With DD-r2SCANH, we obtain for a neutral vacant tellurium site (Va_Te) in Cs2TeCl4I2 [I4/mmm] (36-atom simulation cell) a theoretical widest gap in the density of states around E_F of 2.735 eV, a theoretical energy of the lowest unoccupied state relative to the highest occupied state of 2.735 eV, a net spin magnetization integrated over the cell of 4 μB and a highest spin magnetic moment among all atomic sites of 0.799 μB.
With MS-PBEl, we obtain for tin at the gallium position (Sn_Ga) (site 1 of 2) in Al3Ga2In2N7 [R3m] (site fraction 1/6) (remark: doubtful) a theoretical widest gap in the density of states around E_F of 0.270 eV.
With HISS, we obtain for calcium at the cadmium position (Ca_Cd) in stannite SnCdCu2Te4 (site fraction 1/4) a theoretical widest gap in the density of states around E_F of 1.208 eV and a theoretical energy of the lowest unoccupied state relative to the highest occupied state of 1.208 eV.
Calculations on sulfur at the tellurium position (S_Te) in Na2K2SeTe [P4mm] (site fraction 1/8) with r2SCANh yield a theoretical widest gap in the density of states around E_F of 3.021 eV and a theoretical energy of the lowest unoccupied state relative to the highest occupied state of 3.021 eV.
With HSE03, we obtain for Zn2Cd3MgSe6 [Cm] a theoretical widest gap in the density of states around E_F of 1.794 eV and a theoretical energy of the lowest unoccupied state relative to the highest occupied state of 1.794 eV.
With HSE06, we obtain for As substituting for O in Sr2AlNbO6 [Fm-3m] (1 in 24) a theoretical widest gap in the density of states around E_F of 1.752 eV, a theoretical energy of the lowest unoccupied state relative to the highest occupied state of 0.697 eV, a net spin magnetization integrated over the cell of 1 μB and a highest spin magnetic moment among all atomic sites of 0.360 μB.
With HSE06, we obtain for a neutral vacant nitrogen site (Va_N) (site 2 of 5) in In4ScN5 [Cm] (30-atom simulation cell) a theoretical widest gap in the density of states around E_F of 1.309 eV, a theoretical energy of the lowest unoccupied state relative to the highest occupied state of 0.226 eV, a net spin magnetization integrated over the cell of 1 μB and a highest spin magnetic moment among all atomic sites of 0.077 μB.
With HSE06, we obtain for Ga4CdP4S [Cm] a theoretical widest gap in the density of states around E_F of 2.402 eV and a theoretical energy of the lowest unoccupied state relative to the highest occupied state of 2.402 eV.
Calculations on O substituting for N (site 1 of 5) in ScInAl2N4 [R-3m] (4.17% O) with LDA yield a theoretical widest gap in the density of states around E_F of 1.272 eV and a theoretical energy of the lowest unoccupied state relative to the highest occupied state of 0.000 eV.
Calculations on antimony at the arsenic position (Sb_As) in CaSrRb2As2 [P-4m2] (site fraction 1/8) with PBEsol yield a theoretical widest gap in the density of states around E_F of 1.074 eV and a theoretical energy of the lowest unoccupied state relative to the highest occupied state of 1.074 eV.
With r2SCAN+D3(BJ), we obtain for a neutral Ga-on-Al antisite in Ga4AlAs5 [I-4m2] (50-atom cell) a theoretical widest gap in the density of states around E_F of 1.177 eV and a theoretical energy of the lowest unoccupied state relative to the highest occupied state of 1.177 eV. When Al0.2Ga0.8As (alloy, F-43m) is measured, the band gap is 1.76 eV (film, low temperature, -400 mV bias, photocurrent onset).
Calculations on bismuth at the tin position (Bi_Sn) in perovskite SnSrO3 [Pnma] (site fraction 1/8) with HSE06 yield a theoretical widest gap in the density of states around E_F of 1.645 eV, a theoretical energy of the lowest unoccupied state relative to the highest occupied state of 0.506 eV, a net spin magnetization integrated over the cell of 1 μB and a highest spin magnetic moment among all atomic sites of 0.171 μB. When undoped SnSrO3 (perovskite, Pnma) is measured, the optical gap is 4.06 eV.
Calculations on a neutral vacant potassium site (Va_K) in Mg4KSb3 [P4/mmm] (32-atom simulation cell) with LDA yield a theoretical widest gap in the density of states around E_F of 0.789 eV and a theoretical energy of the lowest unoccupied state relative to the highest occupied state of 0.000 eV.
With r2SCAN, we obtain for chlorine at the oxygen position (Cl_O) (site 3 of 3) in ZrY2O5 [C2/c] (site fraction 1/20) a theoretical widest gap in the density of states around E_F of 3.604 eV and a theoretical energy of the lowest unoccupied state relative to the highest occupied state of 0.908 eV.
With DD-r2SCANH, we obtain for a neutral zinc-on-magnesium antisite (Zn_Mg) in Ga4ZnMgO8 [R3m] (56-atom simulation cell) a theoretical widest gap in the density of states around E_F of 5.028 eV and a theoretical energy of the lowest unoccupied state relative to the highest occupied state of 5.028 eV. Measurements on undoped Zn0.5Mg0.5Ga2O4 (alloy, spinel, Fd-3m) find a band gap of 4.75 eV (single crystal).
Calculations on gold at the yttrium position (Au_Y) (site 2 of 4) in Y4Ba3O9 [R3] (site fraction 1/8) with DD-r2SCANH (remark: doubtful: the cell's symmetry or starting geometry may have kept it from a lower structure) yield a theoretical widest gap in the density of states around E_F of 2.895 eV, a theoretical energy of the lowest unoccupied state relative to the highest occupied state of 2.895 eV, a net spin magnetization integrated over the cell of 2 μB and a highest spin magnetic moment among all atomic sites of 0.745 μB. When undoped Y4Ba3O9 (R3) is measured, the band gap is 5.59 eV (powder, diffuse reflectance).
Calculations on neutral interstitial lithium (Li_i) in TiP2S6 [R3] (36-atom simulation cell) with LDA yield a theoretical widest gap in the density of states around E_F of 1.071 eV and a theoretical energy of the lowest unoccupied state relative to the highest occupied state of 0.066 eV.
With DD-RSH-CAM, we obtain for germanium at the gallium position (Ge_Ga) in Ga2Se2Te [I41md] (site fraction 1/16) (remark: doubtful) a theoretical widest gap in the density of states around E_F of 1.071 eV.
Calculations on niobium at the zinc position (Nb_Zn) in ZnTe [P6422] (site fraction 1/12) with HSE06 yield a theoretical widest gap in the density of states around E_F of 1.076 eV, a theoretical energy of the lowest unoccupied state relative to the highest occupied state of 1.076 eV, a net spin magnetization integrated over the cell of 3 μB and a highest spin magnetic moment among all atomic sites of 2.134 μB. Experiment gives undoped ZnTe (F-43m) a band gap of 2.26 eV.
With LDA, we obtain for zinc at the cadmium position (Zn_Cd) (site 7 of 8) in Cd8SSe7 [P3m1] (site fraction 1/24) a theoretical widest gap in the density of states around E_F of 0.348 eV and a theoretical energy of the lowest unoccupied state relative to the highest occupied state of 0.348 eV.
With HSE06, we obtain for lutetium at the tin position (Lu_Sn) in SnSr2O4 [P42/ncm] (site fraction 1/4) a theoretical widest gap in the density of states around E_F of 3.509 eV, a theoretical energy of the lowest unoccupied state relative to the highest occupied state of 0.772 eV, a net spin magnetization integrated over the cell of 1 μB and a highest spin magnetic moment among all atomic sites of 0.349 μB. In the lab, undoped SnSr2O4 (Cmce) shows an optical gap of 4.6 eV (roughly, at an unstated temperature, by optical absorption).
Calculations on lithium at the sulfur position (Li_S) (site 3 of 3) in TiS3 [P21/m] (site fraction 1/24) with HSE06 (remark: doubtful: a hybrid seldom loses a moment, so this one has probably kept a false state from its start) yield a theoretical widest gap in the density of states around E_F of 1.048 eV, a theoretical energy of the lowest unoccupied state relative to the highest occupied state of 0.000 eV, a net spin magnetization integrated over the cell of 0.000 μB and a highest spin magnetic moment among all atomic sites of 0.011 μB. In the lab, undoped TiS3 (P21/m) shows a band gap of 1.0 eV.
Calculations on Al3Ga5Te3Se5 [P3m1] with r2SCAN+D4 yield a theoretical widest gap in the density of states around E_F of 0.871 eV and a theoretical energy of the lowest unoccupied state relative to the highest occupied state of 0.871 eV.
Calculations on a neutral Br vacancy (6-fold site) in Tl5Br3I2 [C2/m] (30-atom cell) with HSE06 yield a theoretical widest gap in the density of states around E_F of 1.979 eV, a net spin magnetization integrated over the cell of 1 μB and a highest spin magnetic moment among all atomic sites of 0.037 μB.